Calculated properties

We ran r2SCAN on SrCrTiO6 (I4/mmm) (remark: the magnetic order is undecided) and found that its maximum on-site magnetic moment is 0.09 μ_B, its spontaneous magnetization is 0.00 T, its absolute spin polarisation at the Fermi level is 70 % and its energy by which FM order is favored over the best competing order is 1 meV per magnetic atom.
We ran HSE06, with r2SCAN's spin-orbit correction on ZnGaAlAs2Se (Pmn21) and found that its calculated cell absorber E$_{g}$ is 1.83 eV.
We ran r2SCAN+U on Zn$_{2}$FeScO$_{5}$ (P3m1, trigonal) and found that its maximum on-site magnetic moment is 3.79 μ_B, its spontaneous magnetization is 0.00 T and its energy by which FM order is favored over the best competing order is -219.3 meV per magnetic atom.
We ran r2SCAN+DMFT at 600 K with a fixed double counting on Ni$_{3}$PtSi$_{4}$ (P2$_{1}$/m, monoclinic) and found that its percentage of magnetic-ion-derived states at the poorer edge of the DMFT gap E$_{g}$, reported as 0 if E$_{g}$ is zero or set by a wide band is 0.00 %.
We ran r2SCAN on ZnFe$_{3}$N$_{4}$ (P$\bar{4}$3m, cubic) and found that its crystal density is 5.48 g/cm³, its energy above the lowest-energy combination of other phases is 68 meV/atom, its cohesive energy is 4.38 eV per atom and its electronic DOS g(E$_{F}$) is 0.34 per eV per atom.
We ran r2SCAN on the (100) surface of PtBe (P213) and found that its work function φ is 5.10 eV.
When SrZrO$_{3}$ (P6$_{3}$/mmc, hexagonal) is calculated with r2SCAN, the V/N is 15.7 Å³ per atom. In the lab, SrZrO3 (Pnma) shows a volume of 13.79 Å³/atom (diffraction).
We ran r2SCAN+rVV10 on GeSiN2S (Cc) and found that its crystal density is 3.65 g/cm³, its energy above the lowest-energy combination of other phases is 121 meV/atom and its cohesive energy is 4.99 eV per atom.